Crystal; Symmetry; Case; Functional; Remark; Result; observed
D022 NbPd3; I4/mmm; -; r²SCAN; without LO-TO splitting; highest Γ-point phonon frequency 207 1/cm; -
SrCr2C2; I4/mmm; biaxially strained by +1% in the (001) plane; N12; -; "mean density of states in a window of roughly ±0.2 eV centred on E_F 0.894 states/eV per atom; maximum local spin moment 0.000 μB; energy relative to the unstrained structure 1.941 meV/atom; average in-plane normal stress (+ tensile, − compressive) 2.688 GPa"; -
NaLi2Ce3S6; C2/m; -; HSE; -; volume 23.4 Å³/atom; -
Be4IrGa; F-43m; -; PET-OMAD-S (machine-learned potential); -; "lowest zone-centre optic mode frequency (negative when imaginary) 174.8 1/cm; lattice thermal conductivity at 300 K, averaged over x, y and z 16.60 W/(m·K); average κ_L at 300 K (isotopically pure) 16.71 W/(m·K)"; -
RhPdZnAl; P4mm; +3% strain along [110], no Poisson relaxation; HSE; -; "mean density of states in a window of roughly ±0.2 eV centred on E_F 0.216 states/eV per atom; ⟨v_F⟩ 8.109 10⁵ m/s; energy relative to the unstrained structure 11.05 meV/atom; applied uniaxial stress (σ > 0 for tension) 8.261 GPa"; -
SiGeN2O; P1; biaxially strained by +0.75% in the (001) plane; HSE; -; "computed minimum direct energy gap 5.292 eV; energy relative to the unstrained structure 1.109 meV/atom; average in-plane normal stress (+ tensile, − compressive) 1.940 GPa"; -
YScAu2Ge2; P3m1; +0.8% biaxial strain in the (0001) plane; PET-OMat-S (machine-learned potential); -; volume 20.3 Å³/atom; -
LaTaO4; Cmc2_1; biaxially strained by -3% in the (100) plane; GGA-PBEsol; -; volume 12.9 Å³/atom; unstrained LaTaO4 (Cmc21): volume = 13.72 Å³/atom (diffraction)